First-principles data

r2SCAN meta-GGA predicts that V₈NbTa₃ (P3m1) has a ⟨V_Bader⟩(Ta) of 18.2 Å^3, a ⟨V_Bader⟩(Nb) of 16.7 Å^3 and a ⟨V_Bader⟩(V) of 13.5 Å^3. r2SCAN+U gives CaCoF5 (C2/m) a stiffness coefficient c46 of -12.8 GPa. r2SCAN meta-GGA predicts that BeGeAsP (I2₁2₁2₁) has a ⟨V_Bader⟩(Be) of 2.5 Å^3, a ⟨V_Bader⟩(Ge) of 17.4 Å^3, a ⟨V_Bader⟩(As) of 27.8 Å^3 and a ⟨V_Bader⟩(P) of 26.8 Å^3. r2SCAN meta-GGA predicts that Pt₂IrLa₈ (C2/m) has a net spin moment of 0.09 μ_B/atom. r2SCAN+U predicts that ScNiF₆ (R3̄) has a me* (∥ ab) of 14 mₑ. r2SCAN meta-GGA gives InCa₂ (P6₃/mmc) an imaginary part of the interband dielectric function at 3 eV of 5.5 and an imaginary part of the interband dielectric function at 5 eV of 3.8. r2SCAN meta-GGA predicts that KNa2AgO2 (Pnnm) has a mean net atomic charge of K from Bader analysis of 0.79 e, a mean net atomic charge of Na from Bader analysis of 0.85 e, a mean net atomic charge of Ag from Bader analysis of 0.20 e and a mean net atomic charge of O from Bader analysis of -1.34 e. r2SCAN meta-GGA gives Lu(CH₃ON)₂(HCO₂)₃ (C2) an atomic volume of 9.6 A^3/atom. Measurements on it find a volume of 9.54 Å³/atom (293 K, diffraction). r2SCAN meta-GGA gives KSbTeO₆ (P312) an electron effective mass m* of 0.53 mₑ. r2SCAN meta-GGA gives AuPdF₆ (P1̄) a conduction-band effective mass at 5° from [11̄1] of 1.7 mₑ and a conduction-band effective mass along the [11̄1̄] axis of 4.7 mₑ. r2SCAN meta-GGA gives InRh₄Sc₃ (R3̄m) a mean net atomic charge of Sc from Bader analysis of 1.59 e, a mean net atomic charge of Rh from Bader analysis of -1.28 e and a mean net atomic charge of In from Bader analysis of 0.38 e. r2SCAN+rVV10 gives Sn₂InMgSe₅ (Cmc2₁) an In 5s electron count per atom (filled states) of 1.0, an occupied In 5s band centre relative to EF of -6.39 eV, an In 5p electron count per atom (filled states) of 1.7, a Sn 5s electron count per atom (filled states) of 1.7, an occupied Sn 5s band centre relative to EF of -5.91 eV and a Sn 5p electron count per atom (filled states) of 1.8. HSE06 hybrid DFT gives NbBiO₄ (I4₁/a) a calculated energy band gap of 4.03 eV. As measured, NbBiO4 (phase not stated) has a band gap of 2.6 eV. r2SCAN meta-GGA gives C14 Ru₂Yb a net spin moment of 0.36 μ_B/atom. r2SCAN shifted to the HSE06 gap predicts that G-type Pr₂Si₂O₇ has a refractive index extrapolated to infinite wavelength of 1.75, an electronic part of the relative permittivity (εel) of 3.06, a n at 589 nm of 1.77, a static electronic birefringence of 0.005, a birefringence at a wavelength of 589 nm of 0.005 and a V-number of 57. r2SCAN meta-GGA gives SnHfSr₂O₆ (P2₁/c) a formation energy of -3.08 eV atom⁻¹.